At the DFT (r2SCAN) level, B20 NiSi (P213) shows a line resistivity at 8 nm linewidth and 300 K (square cross-section, r2SCAN with any spin-orbit coupling correction) of 60.9 micro-ohm cm, a τ_Drude(300 K) of 16.5 fs, a r2SCAN Ziman electron-phonon resistivity at 77 K, SOC-corrected where applicable of 5.26 micro-ohm cm, a ħω_p (r²SCAN) of 2.89 eV, a d ln ρe-ph/dT at T = 300 K (r2SCAN, SOC-corrected where applicable) of 0.372 % per K and a r2SCAN electrical resistivity anisotropy ratio (max/min, including any SOC correction) of 1.00. As measured, NiSi (Pnma) has a plasma energy of 3.8 eV (Drude fit to optical constants).
According to Boltzmann equation in r2SCAN, hexagonal SrAl(BO3)F2 (P-62c) has a wave-like tunneling fraction of the lattice thermal conductivity at 300 K calculated with r2SCAN of 18.6 %, a max-to-min anisotropy ratio of the phonon thermal conductivity at 300 K from r²SCAN BTE calculations of 1.15, a smallest principal value of the lattice thermal conductivity tensor at 300 K from the Boltzmann transport equation with r²SCAN of 1.70 W/m-K, a mean fractional phonon linewidth ⟨Γ/ω⟩ at T = 300 K from r²SCAN of 4.7 % and a direction-averaged lattice contribution to the thermal conductivity at 300 K from Boltzmann transport theory at the r2SCAN level of 1.87 W/m-K.
According to r2SCAN+D4, rhombohedral Bi10Se3 (bismuth selenide) (R-3m) has a compression modulus of 34 GPa.
At the DD-RSH-CAM with spin-orbit coupling level, SrSiTeO6 (P312) shows an offset of the lowest direct gap above the band gap calculated with DD-RSH-CAM of 0.13 eV.
According to derived from AMSET without the carriers' screening of phonons (r2SCAN's bands fitted to HSE06's, with spin-orbit coupling), and from the phonons' Boltzmann equation (r2SCAN+rVV10), PS2 (P21) has a p-type zT_max at 600 K with κ_lat extrapolated from 300 K of 0.27.
According to a fit to the RPA's screening (on r2SCAN's bands), wurtzite MgSe (P63mc) has a range-separation parameter μ of 1.14 Å⁻¹.
According to DFT-PBEsol, the (20-21) surface of hexagonal HfRuGa intermetallic (P-62m) has a surface energy of 2.31 J/m2.
According to Boltzmann equation in r2SCAN, with Li's mass set to 107.9, orthorhombic LiInS2 (lithium indium sulfide) (Pna21) (temperature: 300, mass of: Li, mass: 107.9) has a coherence fraction κC/(κP + κC) at 300 K from r2SCAN BTE calculations with one element's mass modified of 2.25 %, a four-phonon contribution to the total scattering rate of heat-carrying phonons at 300 K with one element's mass modified (BTE, r2SCAN) of 13.9 %, a phonon mean free path at 50% cumulative lattice thermal conductivity at 300 K (BTE, r2SCAN, one element's mass changed) of 127.3 nm, a κL along a at 300 K (BTE, r2SCAN, one element's mass modified) of 6.06 W/m-K, a phonon thermal conductivity along the b axis at T = 300 K from r²SCAN Boltzmann transport calculations with the mass of one atomic species modified of 5.32 W/m-K and a κL along c at 300 K (r2SCAN BTE, mass of one atomic species changed) of 6.31 W/m-K.
At the r2SCAN+U level, triclinic AgCoF6 (silver cobalt fluoride) (P-1) shows an E_form of -1.64 eV per atom.
According to DFT (r2SCAN), hexagonal Ca3CoN3 (calcium cobalt nitride) (P63/m) has an E_form of -0.85 eV per atom.
According to phonons alone in PBEsol, with the spins held in order, at 300 K, PuNi3-type ThFe3 (R-3m) (remark: relaxed again to a volume 8% smaller than its try's) has an electronic mean free path ℓ (300 K, phonon scattering only) of 4.3 nm and a phonon-limited electrical resistivity at 300 K of 72.08 micro-ohm cm.
According to DFT (r2SCAN), the (20-25) surface of rhombohedral Hf2VIr3 intermetallic (R-3m) has a work function of 3.69 eV.
According to DFT (r2SCAN), BaYCuTe3 (Cmcm) has a crystal density of 5.89 g/cm3, a formation energy with respect to competing phases of -29 meV per atom and an energy of cohesion of 4.29 eV per atom.
According to rev-vdW-DF2, trigonal LiZr3Te6 (lithium zirconium telluride) (P-31m) has a crystal density of 6.18 g/cm3, a formation energy with respect to competing phases of -1 meV per atom and a density of states at the Fermi level of 0.39 per eV per atom.
According to r2SCAN+rVV10, Bi3Se4 (R-3m) has a charge-current spin polarization Pj (majority spin positive) of 0.00 %, a square root of the Fermi-surface average of v_F² of 5.40 10⁵ m/s, a smallest principal plasma frequency of 1.83 eV, a resistivity–mean free path product of 30.4 10⁻¹⁶ Ω m², a minimum ρλ over the transport axes of 24.7 10⁻¹⁶ Ω m² and a ρλ along the worst axis of 55.9 10⁻¹⁶ Ω m².
According to r2SCAN+rVV10, monoclinic BeGeAsP (Cc) has an average volume per atom of 18.4 Å3/atom.